At the DFT (PBEsol) level, the (100) facet of monoclinic Nb₅V [C2/m, #12] (film thickness 19.4 Å) shows a workfunction of 3.83 eV. At the DFT (PBEsol) level, monoclinic ordered Mg₀.₆Cd₀.₂Zn₀.₂S₀.₆Se₀.₄ [Cm, #8] shows a ΔH_f of -1.06 eV per atom. According to hybrid DFT (HSE06), a zinc-for-boron substitution (site 4 of 4) in monoclinic B3Si [C2/m] (1 in 48) (remark: doubtful: it includes the strain energy of another functional's geometry) has a ΔE_sub of 3.98 eV. According to DFT (r2SCAN), the (11-20) facet of rhombohedral ordered In₀.₂Ga₀.₈As₀.₂Sb₀.₈ [R3m, #160] (film thickness 8.6 Å) has a mean distance to the closest neighbouring atom of 2.603 Å, a geometric slab thickness excluding atomic radii of 7.687 Å and a minimum distance between any two atoms of 2.419 Å. At the DFT (r2SCAN) level, D019 WIr₃ [P6₃/mmc, #194] shows a density of states N(E) averaged over approximately E_F ± 0.4 eV of 0.545 states/eV per atom. At the DFT (PBEsol) level, the (100) surface of Sr2AlGeAs [P21/m] (14.6 Å film) shows a specific surface energy of 0.36 J m⁻². According to DFT (r2SCAN), a neutral Ga_Nb center in rhombohedral Nb₂Zn₃Ga [R-3m, #166] (24-atom cell, μ_i = μ_i(pure element)) has a ΔE_f of 2.04 eV. According to r2SCAN+rVV10, monoclinic HfSn₂S₆ [C2/m, #12] has a cell volume per atom of 23.0 Å³ per atom. At the hybrid DFT (HSE06) level, orthorhombic Ni₂AsPO₈ [Imm2, #44] shows a calculated energy gap of 1.33 eV. At the HSEsol level, the (11-20) facet of rhombohedral BaLa₂Co [R3m, #160] (film thickness 4.1 Å) shows a calculated energy gap of 0.00 eV. According to hybrid DFT (HSE06), Y4Bi3PS4 [I-42m] (remark: doubtful) has a mixing energy relative to YBiS and YPS in the P4/nmm structure of 11.95 meV per atom. According to DFT (r2SCAN), the (001) surface of TiCuB [Cmcm] (7.5 Å film) has a specific surface energy of 2.92 J m⁻². At the DFT (PBEsol) level, tetragonal Ca₄YSe₅ [I4/m, #87] shows a density of states N(E) averaged over approximately E_F ± 0.2 eV of 0.232 states/eV per atom, a modulus of rigidity (Hill average) of 38.18 GPa, an E_VRH of 94.09 GPa, an elastic constant C11 of 126.9 GPa, an elastic constant C12 of 29.77 GPa and an elastic constant C13 of 17.84 GPa. At the DFT (LDA) level, the (001) facet of monoclinic Cu₂ZrTe₃ [C2/m, #12] (film thickness 21.4 Å) shows a density of states N(E) averaged over approximately E_F ± 0.2 eV of 0.091 states/eV per atom. According to PET-OMat-S (machine-learned potential), N substituting for C in Ti4Sn2CP [P-3m1] (1 in 4) has a ΔE_sub of -1.57 eV. At the DFT (LDA) level, tetragonal CuAgB₂Se₄ [I-4, #82] (remark: doubtful) shows a m_h* (harmonic average over directions) of 0.495 m₀. At the BLYP level, a neutral V_Pt center in tetragonal PtAg₅ [P4/mmm, #123] (calculated in a cell of 24 atoms) shows a density of states N(E) averaged over approximately E_F ± 0.4 eV of 0.345 states/eV per atom. At the rMS-RPBEl level, the (10-10) facet of hexagonal TaIrRh [P6₃/mmc, #194] (film thickness 15.2 Å) shows a density of states N(E) averaged over approximately E_F ± 0.2 eV of 0.663 states/eV per atom. At the PET-OMat-S (machine-learned potential) level, a neutral Co_Ni center (site 1 of 2) in hexagonal CoPtNi₆ [P-6m2, #187] (24-atom cell, μ_i = μ_i(pure element)) shows a ΔE_f of -0.09 eV. According to DFT (r2SCAN), Zr substituting for Nb in NbGe2 [P3212] (1 in 9) has a ΔE_sub of -0.61 eV. At the PET-OMat-S (machine-learned potential) level, Mg4AsSe2I [I-4] shows a modulus of rigidity (Hill average) of 14.49 GPa, an E_VRH of 38.40 GPa, an elastic constant C11 of 48.55 GPa, an elastic constant C12 of 32.86 GPa, an elastic constant C13 of 28.81 GPa and an elastic constant C33 of 50.25 GPa. In the lab, Bi4Si3O12 (I-43d) shows an optical gap of 4.35 eV (single crystal, transmission cut-off wavelength). According to evGW0@r2SCAN, Bi4Si3O12 [I-43d] has a calculated widest band gap in the vicinity of the Fermi level of 5.958 eV and a calculated occupied-unoccupied gap of 5.958 eV. According to DFT (PBEsol), a neutral Arᵢ center in hexagonal Mg₁₅Sb [P-6m2, #187] (calculated in a cell of 48 atoms) has a density of states N(E) averaged over approximately E_F ± 0.4 eV of 0.403 states/eV per atom. According to DFT (PBEsol), an O_N center in orthorhombic Ti₄SiN₂ [Cmcm, #63] (1 in every 12 substituted) has a ΔE_sub of -1.32 eV. At the AM05 level, a Cu_Mg center in tetragonal BaCaMg [I4mm, #107] (1 in every 9 substituted) (remark: doubtful: it includes the strain energy of another functional's geometry) shows a ΔE_sub of 0.50 eV. According to GAM, tetragonal Sc₄HfRu [P4/mmm, #123] has a density of states N(E) averaged over approximately E_F ± 0.4 eV of 1.067 states/eV per atom. At the optPBE-vdW level, monoclinic K₂MoCl₄Br₂ [C2/m, #12] (remark: doubtful: it includes the strain energy of another functional's geometry) shows a ΔH_f of -1.56 eV per atom. According to DFT (r2SCAN), a Ga_Sn center (site 2 of 2) in orthorhombic SnSi₂Ge₃ [Pmm2, #25] (1 in every 8 substituted) has a lattice parameter a of 4.036 Å, a unit cell dimension b of 4.033 Å, a c-axis lattice parameter of 17.29 Å, a mean distance between the dopant and its 4 nearest neighbours of 2.429 Å and a change in average atomic volume of -1.010 %. At the DFT (r2SCAN) level, cubic ordered Hf₀.₅Zr₀.₅Ta₂ [F-43m, #216] shows a lattice parameter a of 7.834 Å. According to hybrid DFT (HSE06), a neutral Fe_Zn center in tetragonal MnFe₂ZnN [P4/mmm, #123] (calculated in a cell of 30 atoms) has a density of states N(E) averaged over approximately E_F ± 0.4 eV of 0.220 states/eV per atom, a spin polarization near E_F of -50.84 %, a net spin magnetization integrated over the cell of 54.65 μB and a largest local spin magnetic moment μ_spin of 3.480 μB. According to PET-MAD-S 1.6 (machine-learned potential), a Zn_Cu center (site 1 of 3) in orthorhombic Pt₃Cu₅ [Cmmm, #65] (1 in every 20 substituted) has a ΔE_sub of -0.75 eV. At the MACE-MPA-0 (machine-learned potential) level, a neutral V_Cr center in rhombohedral Zn₂Cr₃GaSe₈ [R-3m, #166] (28-atom cell, μ_i = μ_i(pure element)) (remark: not the ground state) shows a ΔE_f of 2.82 eV.